crystal & symmetry & functional & result & experimental value \\
\hline
hexagonal BaAg$_6$Se$_4$ & P$\bar{6}$m2, no. 187 & r2SCAN & 4d-projected electron count per Ag site in the occupied bands 9.9; mean energy of the filled silver 4d states measured from the Fermi level -3.87 eV; 5p-projected electron count per Ba site in the occupied bands 6.0; mean energy of the filled barium 5p states measured from the Fermi level -13.01 eV; 4p-projected electron count per Se site in the occupied bands 5.0; mean energy of the filled selenium 4p states measured from the Fermi level -2.74 eV & - \\
Pd(BF4)F & C2/c & r2SCAN with spin–orbit coupling & spin splitting ΔE$_{VB}$ 0.00 meV; valence-band linear Rashba/Dresselhaus spin-splitting coefficient 0.00 eV Å; spin splitting of the conduction band 0.00 meV; conduction-band spin-splitting coefficient α 0.00 eV Å & - \\
monoclinic NiPdNbTe$_3$ & P2$_1$/m, no. 11 & r2SCAN+rVV10 & NN Ni–Ni separation 2.52 angstrom; closest Ni–Te contact distance 2.52 angstrom; closest Ni–Nb contact distance 2.64 angstrom; closest Pd–Te contact distance 2.64 angstrom & - \\
rhombohedral KCrSeS & R3m, no. 160 & r2SCAN & closest Cr–S contact distance 2.48 angstrom; closest Cr–Se contact distance 2.56 angstrom; closest K–S contact distance 3.10 angstrom & - \\
LaMgPt2Ge2 & P-3m1 & r2SCAN & real part of the relative permittivity at 633 nm 0.52; Im(ε) at 633 nm 10 & - \\
tetragonal VGaAl$_2$ & I4/mmm, no. 139 & r2SCAN & mean interband ε″ (800–2500 nm) 16 & - \\
monoclinic Ca$_3$Ir$_2$Si$_4$ & C2/m, no. 12 & r2SCAN & avg. Bader vol. (Ca) 13.5 Å3; avg. Bader vol. (Ir) 27.3 Å3; avg. Bader vol. (Si) 20.2 Å3 & - \\
triclinic CsRbSnTe$_3$ & P$\bar{1}$, no. 2 & r2SCAN+rVV10 & electron effective mass along an axis tilted 6 degrees from [101] 0.81 m₀; electron effective mass along an axis tilted 12 degrees from [11$\bar{1}$] 1.3 m₀; electron effective mass along an axis tilted 15 degrees from [1$\bar{1}$0] 3.1 m₀ & - \\
monoclinic Pd$_8$GeSb$_2$ & C2/m, no. 12 & r2SCAN & real part of the relative permittivity at 633 nm -5.4; Im(ε) at 633 nm 17 & - \\
hexagonal MoTe$_2$ & P$\bar{6}$m2, no. 187 & HSE06 & computed smallest direct gap 1.40 eV; computed band gap with SOC 1.17 eV; computed minimum vertical band gap in the presence of SOC 1.17 eV & MoTe2 (2H, P63/mmc): band gap = 1.0 eV; MoTe2 (P63/mmc): smallest direct gap = 1.03 eV (room-temperature photoluminescence) \\
rhombohedral Tl$_3$TaSe$_3$S & R3m, no. 160 & r2SCAN+rVV10 & rigidity modulus 7.9 GPa; modulus of elasticity 21.6 GPa; Poisson's ratio ν 0.36; ρ$_{calc}$ 7.38 g/cc; bulk modulus (K) 26.3 GPa; A$_U$ 4.3 & - \\
β-Ta$_2$H & - & r2SCAN & bare Drude plasma energy 5.95 eV; lowest unscreened intraband plasma energy over electric-field directions 5.79 eV; first (lowest) plasmon energy 22.05 eV; solar absorptance α$_s$ (opaque) 44 %; light transmittance τ$_v$ of a 10 nm layer 24 %; width of the hyperbolic region 0.00 eV & - \\
orthorhombic Mn$_3$RhPt$_4$ & Cmmm, no. 65 & r2SCAN & spontaneous magnetization 0.45 T; Fermi-level spin polarization -15 % & - \\
monoclinic Rb$_2$Tl$_2$Te$_2$S & C2/m, no. 12 & r2SCAN+rVV10 & closest Tl–S contact distance 2.63 angstrom; closest Tl–Te contact distance 3.06 angstrom; closest Rb–S contact distance 3.31 angstrom & - \\
tetragonal Ti$_3$Nb & I4/mmm, no. 139 & r2SCAN & average volume per atom 17.6 Å3/atom & - \\
spinel NiRh$_2$S$_4$ & - & r2SCAN & EFG tensor eigenvalue V$_{zz}$ for Ni 0.46 ×10²¹ V/m²; (V$_{xx}$ − V$_{yy}$)/V$_{zz}$ at the Ni site 0.00; modulus of the nickel nuclear quadrupole coupling e²Qq/h 1.79 MHz; Ni NQR frequency ν$_{NQR}$ (highest line) 0.895 MHz; EFG tensor eigenvalue V$_{zz}$ for Rh -5.27 ×10²¹ V/m²; (V$_{xx}$ − V$_{yy}$)/V$_{zz}$ at the Rh site 0.00 & - \\